* Zr3Ge3N8 (space group C2): PET-MAD-S 1.6 (machine-learned potential) formation energy -0.86 eV atom⁻¹
* orthorhombic silver sulfate (space group Fddd): SevenNet-0+D3(BJ) (machine-learned potential) formation energy -0.93 eV atom⁻¹ [observed: formation enthalpy = -716 kJ/mol (298.15 K, evaluated thermochemical table)]
* Cu2ZnPbS4 (space group Pmn21): r2SCAN+D3(BJ) (remark: doubtful: it includes the strain energy of another functional's geometry) formation energy -0.52 eV atom⁻¹
* Ag2MgHgAs2S6 (space group P1): r2SCAN formation energy -0.42 eV atom⁻¹
* Co4Ge7Si (space group C2): LDA (remark: doubtful: it includes the strain energy of another functional's geometry) formation energy -0.24 eV atom⁻¹
* IrPtNiAl3 (space group P4mm): PBE formation energy -0.84 eV atom⁻¹
* GdMn2AlAs (space group I4mm): SevenNet-0 (machine-learned potential) formation energy -0.50 eV atom⁻¹
* MnFeNi2 (space group Pmmm): AM05 (remark: doubtful: it includes the strain energy of another functional's geometry) formation energy -0.04 eV atom⁻¹
* CoAuTl3 (space group P3m1): MACE-MPA-0 (machine-learned potential) formation energy 0.31 eV atom⁻¹
* Sn2ZnCd3SSe5 (space group P3m1): RPBE formation energy -0.50 eV atom⁻¹
* LaYAl2O6 (space group Imm2): SevenNet-0 (machine-learned potential) formation energy -3.32 eV atom⁻¹
* cadmium oxide, sheet: PBEsol (remark: doubtful: it includes the strain energy of another functional's geometry) formation energy -0.69 eV atom⁻¹
* WIr3O8 (space group C2/m): PBEsol formation energy -1.16 eV atom⁻¹
* Sr2ZrHfO6 (space group Amm2), initial space group Amm2: r2SCAN (remark: doubtful: it includes the strain energy of another functional's geometry) formation energy -3.65 eV atom⁻¹
* Ta2Nb4Mn6Ni (space group R-3m): PBE formation energy -0.12 eV atom⁻¹
* MgY4ScFe2 (space group R-3m): SevenNet-l3i5 (machine-learned potential) formation energy 0.21 eV atom⁻¹
* thallium antimony telluride (space group P4/mmm): PBE (remark: doubtful: it includes the strain energy of another functional's geometry) formation energy 0.10 eV atom⁻¹
* PZT 50/50 (space group Pmm2): PW91 (remark: doubtful: it includes the strain energy of another functional's geometry) formation energy -2.43 eV atom⁻¹
* SmY (space group P6_3/mmc): PBEsol (remark: not the ground state) formation energy 0.02 eV atom⁻¹
* AgCuPdSn (space group Pmm2): PBE (remark: doubtful: it includes the strain energy of another functional's geometry) formation energy -0.13 eV atom⁻¹
* YInGa2O6 (space group P-3m1): rSCAN (remark: doubtful: it includes the strain energy of another functional's geometry) formation energy -2.46 eV atom⁻¹
* manganese disulfide (space group Pa-3): LDA (remark: doubtful: it includes the strain energy of another functional's geometry) formation energy -0.77 eV atom⁻¹ [observed: MnS2 (hauserite, Pa-3): formation enthalpy = -223.8 kJ/mol (298.15 K)]
* Li2PtH4 (space group I4/mmm): MACE-MPA-0+D3(BJ) (machine-learned potential) formation energy -0.49 eV atom⁻¹
* Nb3WCo12 (space group P4/mmm): r2SCAN (remark: doubtful: it includes the strain energy of another functional's geometry) formation energy 0.03 eV atom⁻¹
* Mg2SbCl (space group P3m1): PET-OMat-S (machine-learned potential) formation energy -0.86 eV atom⁻¹
* Cd3MgZnSeTe4 (space group C222): PBE formation energy -0.56 eV atom⁻¹
* AuB3Sb3 (space group Pm): PET-MAD-S 1.6 (machine-learned potential) formation energy 0.61 eV atom⁻¹
* AlTaCl8 (space group P2): PBE (remark: doubtful: it includes the strain energy of another functional's geometry) formation energy -1.48 eV atom⁻¹
* Ga4N3As (space group P3m1): r2SCAN formation energy -0.34 eV atom⁻¹
* In2AuSb3 (space group Cc): RPBE (remark: doubtful: it includes the strain energy of another functional's geometry) formation energy 0.08 eV atom⁻¹
* 18H-SiC (space group P3m1): PBE (remark: doubtful: it includes the strain energy of another functional's geometry) formation energy -0.24 eV atom⁻¹ [observed: SiC (3C, F-43m): formation enthalpy = -62.7 kJ/mol (298 K)]
* ZrTa2C3 (space group Cmcm): PET-OMat-S (machine-learned potential) formation energy -0.76 eV atom⁻¹